Simulation summary

Within PBE, Cu2MnAl-type Ti2FeAl is found to have a volume of 14.9 Å³/atom.

Within r²SCAN+rVV10, Na2Au (I4/mcm) is found to have a volume of 24.5 Å³/atom. When Na2Au (I4/mcm) is measured, the volume is 25.31 Å³/atom (diffraction).

Within r2SCAN, Li2Al3O5 (#164) is found to have a volume of 8.4 Å³/atom.

TiCl2F2 (C2/m) was studied in r²SCAN+rVV10, where its volume equals 19.6 Å³/atom.

KBaBi6 (Fm-3m) was studied in r2SCAN, where its volume equals 33.1 Å³/atom.

NaNiFeF6 (R3) was studied in PBE, where its volume equals 13.1 Å³/atom.

Within r2SCAN, KSb(AsO4)2 (C2/m) is found to have a volume of 15.2 Å³/atom.

Fe3Rh4Sb (P4/mmm) was studied in r2SCAN, where its volume equals 14.5 Å³/atom.

KCuTe (#194) was studied in PBE, where its volume equals 29.7 Å³/atom. Experimentally, it has a volume of 28.57 Å³/atom (diffraction).

Within r2SCAN, ScPt2Sn (#194) is found to have a volume of 18.6 Å³/atom. In the lab, ScPt2Sn (Fm-3m) shows a volume of 17.28 Å³/atom (diffraction).

Within r2SCAN, Pd2ZrF8 (#97) (non-spin-polarized) is found to have a volume of 13.6 Å³/atom.

NbBeSi (#194) was studied in r2SCAN, where its volume equals 12.9 Å³/atom.

SrFe2Se4 (I4/m) was studied in r²SCAN+rVV10, where its volume equals 24.7 Å³/atom.

Within HSEsol, NbS4 (C2) is found to have a volume of 25.1 Å³/atom.

Within r2SCAN, La5Ni2Sn (Fmmm) is found to have a volume of 28.1 Å³/atom.

BaZnSe2 (#152) was studied in r2SCAN, where its volume equals 30.6 Å³/atom.

Within r²SCAN+rVV10, MnCuP (#216) is found to have a volume of 14.4 Å³/atom.

LuAgSe2 (#109) was studied in r²SCAN+rVV10, where its volume equals 23.4 Å³/atom.

Within r²SCAN+D4, PO2Cl3 (#7) is found to have a volume of 24.1 Å³/atom.

Within r²SCAN+U, ScVF6 (Imma) is found to have a volume of 18.8 Å³/atom.

Within r2SCAN, LaPdGe (I41md) is found to have a volume of 23.2 Å³/atom.

Within r2SCAN, (P3N3Br6)(Br2) (P1) is found to have a volume of 32.8 Å³/atom.

Within r2SCAN, Np2In5Sn (#55) is found to have a volume of 25.3 Å³/atom.

Within r²SCANh, Lu2ZnHfO6 (Pna21) is found to have a volume of 12.3 Å³/atom.

Within r2SCAN, SrCaRu4As4 (#65) is found to have a volume of 18.9 Å³/atom.

Cs2HgTe (#225) was studied in r2SCAN, where its volume equals 45.5 Å³/atom.

Ni5CdP3 (Cmcm) was studied in r2SCAN, where its volume equals 12.9 Å³/atom.

VW2CAs (#63) was studied in r2SCAN, where its volume equals 13.2 Å³/atom.

Within r2SCAN, HoMn3N3 (#8) is found to have a volume of 12.4 Å³/atom.

Within PBE, Th3Co2Si2 (#71) is found to have a volume of 21.1 Å³/atom.

KPd3O6 (#20) was studied in PBE, where its volume equals 19.8 Å³/atom.

TlInO2 (#166) was studied in r²SCAN+rVV10, where its volume equals 15.2 Å³/atom.